Zr6Ti4AgAu in I4/mmm was studied in HISS, where its density of states within about 0.4 eV of the Fermi level equals 0.763 states/eV per atom.
Ga3BNAs3 in Pmm2 was studied in GGA-PBEsol, where its shear modulus (Hill average) equals 59.14 GPa, its Young's modulus (Hill average) equals 148.3 GPa, its Poisson's ratio (Hill average) equals 0.254, its Vickers hardness (empirical estimate) equals 8.930 GPa, its longitudinal speed of sound in a polycrystal equals 5.672 km/s and its transverse speed of sound in a polycrystal equals 3.256 km/s.
Within PET-OMAD-S (machine-learned potential), Tl3InP2As2 in C2 (remark: without LO-TO splitting) is found to have a highest zone-center phonon frequency of 301 cm-1.
Within rMS-RPBEl, the barium zinc tin arsenide Ba2Zn2SnAs in P-6m2 is found to have a density of states within about 0.2 eV of the Fermi level of 0.741 states/eV per atom.
rhombohedral Sb in R-3m ((10-10) in-plane biaxial strain of -1.5%) was studied in r²SCAN, where its volume equals 31.0 Å³/atom. In experiments on unstrained Sb (R-3m), the volume is 29.99 Å³/atom (78 K, diffraction).
the cesium zinc gallium selenide CsZn2GaSe4 in I222 was studied in r2SCAN+D3(BJ)-ATM, where its mean electron effective mass equals 0.27 m_e.
Within SevenNet-0 (machine-learned potential), V2NbFe intermetallic in Fm-3m is found to have a shear modulus (Hill average) of 33.69 GPa, a Young's modulus (Hill average) of 95.92 GPa, an elastic constant C11 of 253.8 GPa, an elastic constant C12 of 187.1 GPa, an elastic constant C44 of 33.91 GPa and a Poisson's ratio (Hill average) of 0.424.
Within r²SCAN, La2Ni2Ga in Immm is found to have an elastic Debye temperature of 221.8 K.